First-principles data

Formula; Symmetry; measured; Functional; Heat of formation [eV per atom]
BaPdAlSi2; I-4m2; -; DFT (r2SCAN); -0.55
Rb3KAu6S5; P31m; -; r2SCAN+rVV10; -0.69
TiFe3Ni12; P4/mmm; -; DFT (r2SCAN); -0.20
LaZn; Pmma; LaZn (Pm-3m): formation enthalpy -59.99 kJ/mol (powder, 298 K, solution calorimetry in liquid tin); DFT (r2SCAN); -0.33
RuIr3Si2; Pmc2_1; -; DFT (r2SCAN); -0.50
ordered FeTe1.5Se0.5; Pm; -; DFT (r2SCAN); -0.10
NH5FeP3O10; C2/c; -; r2SCAN+U; -1.80
RbMgH3; R-3m; -; DFT (r2SCAN); -0.33
GdHfF7; P21; -; DFT (r2SCAN); -4.21
Sc5Ge3; I4/mcm; -; DFT (r2SCAN); -0.83
Sr4GaSn3; Pmm2; -; DFT (r2SCAN); -0.74
C13H15BrO3; P2_1; -; r2SCAN+rVV10; -0.19
MgNi6As4; P-6m2; -; DFT (r2SCAN); -0.31
YBiI6; C2; -; r2SCAN+rVV10; -1.06
LaAuCd2; Cmcm; -; DFT (r2SCAN); -0.58
CaSc4Sb5; Immm; -; r2SCAN+rVV10; -1.08
Ru2MoGa; Fm-3m; -; DFT (r2SCAN); -0.17
PbMgSnBr6; P4_2nm; -; r2SCAN+rVV10; -1.13
AuBrF2; Pnna; -; r2SCAN+rVV10; -0.87
Tl2PaPuS4; P2/m; -; r2SCAN+rVV10; -1.42
LiWPt6; P4/mmm; -; DFT (r2SCAN); -0.39
Au5Ge2Te7; C2; -; r2SCAN+rVV10; 0.01
Pt2ZrIn; Fm-3m; -; DFT (r2SCAN); -0.91
Rb3WH7; Fmm2; -; DFT (r2SCAN); -0.19